DFT results

With PBEsol, we obtain for GaAlBAs3 [P3m1] (remark: doubtful: the gap is so narrow that the bands may be inverted) an electron effective mass of 0.09 mₑ. With r²SCAN, we obtain for MgZn4S5 (magnesium zinc sulfide) [I-4m2, no. 119] a hole conductivity effective mass (directional harmonic mean) of 0.493 mₑ. Calculations on the Mg-Sc-Sn compound Mg2ScSn [P4/mmm, no. 123] (P = 4 GPa) with PET-OMAD-S (machine-learned potential) (remark: without LO-TO splitting) yield a highest-frequency Γ mode without LO–TO splitting of 289 cm⁻¹. Calculations on the Nb-V-Zn compound Nb6VZn [I4/mmm, no. 139] with SG4 yield a mean density of states in a window of roughly ±0.2 eV centred on EF of 1.211 states/eV per atom. With r²SCAN, we obtain for BaAu2O4 (barium gold oxide) [I41/a, no. 88] an E_f of -1.2 eV atom⁻¹. With r²SCAN, we obtain for the Mn-Ga compound MnGa2 [P4/mmm, no. 123] an a of 4.316 angstrom, a cell parameter along the c axis of 2.620 angstrom, a calculated density of 6.612 g/cm^3 and an avg. NN distance rNN of 2.525 angstrom. With HSE06, we obtain for La2Zn3Hg3Si2 (lanthanum zinc mercury silicide) [C2, no. 5] a calculated VBM–CBM gap of 0.0 eV. Experiment gives unstrained AlSb (F-43m) a smallest direct gap of 2.3 eV. With HSE06, we obtain for AlSb (aluminum antimonide) (shear strain of +0.75% between the [110] and [001] directions) a calculated minimum vertical band gap of 2.231 eV, a strain-induced change in total energy of 0.213 meV/atom and a shear stress σs of 0.310 GPa. With HSE06, we obtain for SnGe6C [Pm] a calculated VBM–CBM gap of 0.0 eV. With HSE06, we obtain for HfS (hafnium sulfide) [I41md, no. 109] (-1% (001) biaxial strain) a calculated VBM–CBM gap of 0.2 eV. Calculations on MgSn2As2 [Cmc21] with MACE-MPA-0 (machine-learned potential) yield a softest optical mode frequency at q = 0 (negative if unstable) of 32.95 cm⁻¹. Calculations on Ag2SnSb (silver tin antimonide) [R-3m, no. 166] with PBEsol yield a volume of 22 A^3/atom. Calculations on K5AuBr4 (potassium gold bromide) [C2/m, no. 12] with PBEsol yield a hole conductivity effective mass (directional harmonic mean) of 2.750 mₑ, a Voigt–Reuss–Hill shear modulus of 7.54 GPa, a Young's modulus (Voigt–Reuss–Hill average) of 19.33 GPa, a ν (Hill average) of 0.281 and an aggregate compressional wave velocity VP of 2.724 km/s. Calculations on the Nb-Mo-Ru compound Nb3MoRu2 [Cmmm, no. 65] (+0.75% (001) biaxial strain) with PBEsol yield a volume of 16 A^3/atom. With PBEsol, we obtain for As2SiO5 [Cmc21] (remark: without LO-TO splitting) a highest-frequency Γ mode without LO–TO splitting of 1083 cm⁻¹. Calculations on Mo4N3 (molybdenum nitride) [I4/mmm, no. 139] (lattice parameters set to Nb4N3 values) with HISS yield a mean density of states in a window of roughly ±0.2 eV centred on EF of 0.665 states/eV per atom. With rVV10, we obtain for Pb2SnBr6 [R-3m] a K0 of 19 GPa. Calculations on SrAl2C2 (strontium aluminum carbide) [P-3m1, no. 164] with AK13 yield an electron effective mass of 0.40 mₑ. In experiments on TiAg (P4/nmm), a = 2.903 Å. Calculations on B11 TiAg [P4/nmm, no. 129] with r²SCAN yield an a of 2.893 angstrom, a cell parameter along the c axis of 8.183 angstrom, a calculated density of 7.550 g/cm^3 and an avg. NN distance rNN of 2.838 angstrom. With r²SCAN, we obtain for Li3AgCl4 (lithium silver chloride) [R3m, no. 160] (+2% (0001) biaxial strain) a volume of 22 A^3/atom. With r²SCAN, we obtain for the Pd-Pt-Ag-Ga compound Pd3PtAg2Ga2 [I4mm, no. 107] a mean density of states in a window of roughly ±0.4 eV centred on EF of 0.271 states/eV per atom, a highest zone-center phonon frequency of the computed cell of 222.4 cm⁻¹ and an alloy formation enthalpy from the P4/mmm parent compounds Pt2AgGa and Pd2AgGa of -5.691 meV/atom. Calculations on the Sc-Mg-Au compound ScMgAu2 [P4/mmm, no. 123] with AM05 (remark: without LO-TO splitting) yield a highest-frequency Γ mode without LO–TO splitting of 268 cm⁻¹. With PBEsol, we obtain for MoN [P63/mmc] a softest optical mode frequency at q = 0 (negative if unstable) of 115.5 cm⁻¹. Calculations on PbHfO3 (lead hafnium oxide) [R3m, no. 160] with PBEsol (remark: without LO-TO splitting) yield a highest-frequency Γ mode without LO–TO splitting of 571 cm⁻¹.